At the PET-OMAD-S+D3(BJ) (machine-learned potential) level, 3R-MoSSe shows a formation energy per atom of -0.9 eV/atom.
According to r²SCAN0, the point defect Au_Mg (site 2 of 3) in tetragonal LiMg6GaO8 (#123) (1 in 12) has a calculated gap between the highest occupied and lowest unoccupied levels of 2.351 eV, a total spin moment ms of the cell of 1 Bohr magnetons and a max. atomic spin moment ms of 0.561 Bohr magnetons.
At the DFT (PBE) level, L12 PdPt3 shows a D(E) averaged from about 0.2 eV below to about 0.2 eV above EF of 1.819 states/eV per atom and a mean Fermi speed of 3.069 10⁵ m/s.
At the DFT (PBEsol) level, a (11-20) slab of NbSiC2 (about 8 Å thick) shows a lattice parameter a of 5.516 angstrom, a cell parameter along the b axis of 5.828 angstrom, an average nearest-neighbor distance of 1.901 angstrom and a thickness between the outermost atoms of 6.490 angstrom.
At the PET-OMat-S (machine-learned potential) level, trigonal InGaAlP3 (#156) shows a GH of 40.18 GPa, an aggregate Young's modulus Y (VRH) of 101.4 GPa, a C11 of 128.6 GPa, a C12 of 42.88 GPa, a C13 of 36.96 GPa and a C33 of 147.8 GPa.
At the DFT (r2SCAN) level, the (100) surface of Zr2Au (I4/mmm) (6.6 Å film) shows a workfunction of 3.4 eV.
At the DFT (PBE) level, the (10-11) surface plane of rhombohedral carbon (C) (#148) (4.0 Å film, hydrogen-capped) shows an ionization potential (IP) of 4.7 eV.
According to DFT (PBE), rhombohedral NiFe (#166) has a lattice parameter a of 2.516 angstrom, a cell parameter along the c axis of 12.40 angstrom, a theoretical density of 8.397 g/cc, an average nearest-neighbor distance of 2.516 angstrom and a closest atom–atom distance of 2.516 angstrom. Measurements on NiFe (tetrataenite, P4/mmm) find a density of 8.275 g/cm³ (calculated from cell).
At the PBE0@PBE level, monoclinic Ga4SeS3 (#8) shows a calculated direct gap Eg,dir of 2.907 eV.
According to DFT (LDA), D019 Ni3Sn(0001) (6.3 Å film) (remark: doubtful) has a D(E) averaged from about 0.2 eV below to about 0.2 eV above EF of 0.993 states/eV per atom.
According to DFT (PBE), sulvanite Cu3VS4 (#215) has a lattice parameter a of 5.435 angstrom. Measurements on it find a = 5.37 Å (cubic, P-43m cell).
According to PET-OMAD-S (machine-learned potential), trigonal GaAl2Sb3 (#156) has an average volume per atom of 29 Å³ per atom.
According to DFT (PBEsol), the point defect Bi_Ge (site 2 of 2) in monoclinic SnGeSiN4 (#6) (1 in 4) has a lattice parameter a of 8.286 angstrom, a cell parameter along the b axis of 3.155 angstrom, a cell parameter along the c axis of 8.097 angstrom, a mean distance between the dopant and its 4 nearest neighbours of 2.217 angstrom and a relative variation of the volume per atom of 4.857 %.
According to DFT (r2SCAN), Cs4Sb3P3 (Cm) (remark: doubtful: it includes the strain energy of another functional's geometry) has a formation energy per atom of -0.5 eV/atom.
According to MEAM (force field), hcp yttrium(11-20) (7.2 Å film) has a surface formation energy of 1.6 J/m².
According to PBE+D4, rhombohedral InGaS3(10-10) (#155) (5.6 Å film) has a calculated band gap Eg of 1.9 eV. Experimentally, bulk InGaS3 (P61) has a band gap of 2.73 eV (imaging spectroscopic ellipsometry).
At the MACE-MPA-0 (machine-learned potential) level, L10 NiMn(110) (8.2 Å film) shows a surface formation energy of 1.7 J/m².
At the vdW-DF-C09 level, orthorhombic ZrGa2(010) (#65) (6.5 Å film) shows a D(E) averaged from about 0.2 eV below to about 0.2 eV above EF of 0.382 states/eV per atom.
According to rSCAN, the point defect Mg_Sn^0 in rhombohedral Mg2SnSiO6 (#146) (40-atom cell) has a total spin moment ms of the cell of 2 Bohr magnetons and a max. atomic spin moment ms of 0.221 Bohr magnetons.
According to DFT (PBEsol), the (001) surface of InNbO4 (P2/c) (10.3 Å film) has a surface formation energy of 1.3 J/m².
According to DFT (PBEsol), tetragonal Ge2ZrTiO6 (#107) has a hole effective mass (harmonic mean over directions) of 0.637 m_e.
According to r²SCAN+SOC, a (10-10) slab of TiReSi (about 8 Å thick (on the ordered crystal's own axes), with W for the outermost Re) has a D(E) averaged from about 0.2 eV below to about 0.2 eV above EF of 0.786 states/eV per atom.
According to DFT (PBE), the point defect B_i^0 in hexagonal MgIn5 (#189) (36-atom cell) has a D(E) averaged from about 0.4 eV below to about 0.4 eV above EF of 0.470 states/eV per atom.
At the PBE+D3 level, a two-dimensional (2D) nanosheet of tetragonal SnCuO2 (#99) (1 layer) (remark: doubtful: it includes the strain energy of another functional's geometry) shows a formation energy per atom of -0.7 eV/atom.
According to DFT (PBEsol), the point defect Va_Ti^0 (site 1 of 2) in orthorhombic WTi3O8 (#65) (24-atom cell) has an avg. 1NN radial relaxation around the defect (+ outward, − inward) of 0.124 angstrom and a max. displacement of host atoms of 0.159 angstrom.
At the DFT (PBEsol) level, monoclinic In3GaAs4(010) (#8) (8.5 Å film) shows a surface formation energy of 0.5 J/m².
According to DFT (r2SCAN), the point defect Va_S^0 in zirconium sulfocarbide MAX phase (32-atom cell) has a D(E) averaged from about 0.4 eV below to about 0.4 eV above EF of 0.237 states/eV per atom.
At the DFT (PBEsol) level, a neutral O vacancy (site 2 of 3) in SiO2 (I-4m2) (30-atom cell, O-rich) shows an E_f of 5.7 eV.
At the SevenNet-0 (machine-learned potential) level, Rh3Co2Al5 (C2/m) shows a GH of 42.52 GPa, an aggregate Young's modulus Y (VRH) of 118.1 GPa, a Poisson's ratio from the Hill-averaged bulk and shear moduli of 0.389, an aggregate compressional wave velocity VP of 5.699 km s⁻¹, a transverse sound velocity vt of the polycrystalline aggregate of 2.427 km s⁻¹ and a Debye characteristic temperature from elastic data of 348.1 K.
At the DFT (PBE) level, a two-dimensional (2D) nanosheet of SnSSe shows a CBM effective mass of 0.35 m_e.
At the PBE+D3(BJ) level, trigonal In3Al2GaP3As3 (#157) shows a CBM effective mass of 0.09 m_e.
At the DFT (PBEsol) level, the point defect P_As in Nb2CAs MAX phase (1 in 8) shows an energy of substitution of -0.5 eV.